Computed values

Calculations on rutile germania with r2SCAN+rVV10 yield a shear modulus of 150 GPa and a Young's modulus E of 376 GPa. In the lab, GeO2 (P42/mnm) shows a shear modulus of 150 GPa (tetragonal) and a Young's modulus of 378 GPa (tetragonal). Calculations on a Cd(C4H4N2)(SCN)2(001) slab (space group P21/m) with r2SCAN+rVV10 yield an electron affinity Eea calculated with a semilocal XC functional of 2.93 eV and an IE (semilocal DFT) of 5.70 eV. With HSEsol, we obtain for Sn8Mg8Sb15As (space group C2) a volume per atom of 33 Å^3/atom. Calculations on CuTm2Ge2O8 (space group Cm) with DFT-HSE06 yield a volume per atom of 12 Å^3/atom. Calculations on the (001) surface of Sr2SiSe4 (space group Ama2) with r2SCAN+rVV10 yield a surface formation energy of 0.5 J/m². With DFT-r2SCAN, we obtain for NbMoB (niobium molybdenum boride) (space group Cmcm) (face: (0 1 0)) a contribution of {010} to the surface area of the equilibrium crystal shape (ECS) of 0.0 %. With r2SCAN+U, we obtain for Ba8Mn8O23 (barium manganese oxide) (space group Amm2) a density of 5.91 g/cm3 and an energy relative to competing phases of -4 meV per atom. Calculations on CuLa3GeSe7 (space group P63) with r2SCAN+rVV10 yield a density of 6.00 g/cm3, an energy relative to competing phases of -48 meV per atom and an atomization energy per atom of 4.96 eV/atom. Calculations on an Ag interstitial defect in 1T-titanium(IV) sulfide with a hydrogen-like model (on r2SCAN+rVV10's band mass) (remark: a hydrogen-like estimate) yield a depth of the donor charge transition level from the CBM of 0.00 eV and a deepest defect energy level (above the VBM or below the CBM, whichever is closer) of 0.00 eV. Calculations on the (0001) surface of ZrFe6Ge6 (space group P6/mmm) with DFT-r2SCAN yield a work function of 5.1 eV. Calculations on trivanadium tetrasulfide (space group P63/m) with DFT-r2SCAN yield a volume per atom of 18 Å^3/atom. Measurements on it find a volume of 16.91 Å³/atom (170 K, diffraction). Calculations on BaLa2PtO5 (barium lanthanum platinum oxide) (space group P4/mbm) with DFT-r2SCAN yield a density of 8.08 g/cm3, an energy relative to competing phases of -41 meV per atom and an atomization energy per atom of 6.21 eV/atom. Calculations on kesterite Cu2CdGeSe4 (space group I-4) with DFT-r2SCAN yield an E_form of -0.4 eV/atom. Calculations on Bi3LaO4Br4 (space group C2/m) with r2SCAN+rVV10 yield a magnetic moment of 0.0 μ_B/atom. Calculations on sodium trithiophosphate (space group Cmc21) with DFT-r2SCAN yield an E_form of -1.4 eV/atom. Calculations on a Ba4P2O(010) slab (space group Cmce) with r2SCAN+rVV10 (remark: about 0.7 eV less on a face of like energy; the crystal distorts in a learned potential) yield an electron affinity Eea calculated with a semilocal XC functional of 1.98 eV and an IE (semilocal DFT) of 3.18 eV. With DFT-r2SCAN, we obtain for a platinum monosulfide(120) slab (space group P42/m) (remark: may be polar) a surface formation energy of 1.2 J/m². With DFT-r2SCAN, we obtain for the (210) surface of A15 Ta3Au (space group Pm-3n) a surface formation energy of 2.6 J/m². Calculations on Rh3BiH (rhodium bismuth hydride) (space group Pm-3m) with DFT-r2SCAN yield a shear modulus of 77 GPa and a Young's modulus E of 205 GPa. Calculations on BaGd2PtO5 (space group P4/mbm) with DFT-r2SCAN yield a calculated Eg of 2.9 eV. Calculations on Ta5As4 (space group I4/m) with r2SCAN+rVV10 yield a density of 12.13 g/cm3, an energy relative to competing phases of 0 meV per atom, an atomization energy per atom of 6.60 eV/atom and a D(EF) of 0.29 per eV per atom. With DFT-r2SCAN, we obtain for calcium gallogermanate (space group C2) a density of 4.56 g/cm3, an energy relative to competing phases of 32 meV per atom and an atomization energy per atom of 5.24 eV/atom. Calculations on an Al8NiSi7O28(1-11) slab (space group P1) with DFT-r2SCAN yield a surface formation energy of 1.1 J/m². With DFT-r2SCAN, we obtain for a Hg3TeSe2(100) slab (space group Imm2) a surface formation energy of 0.2 J/m².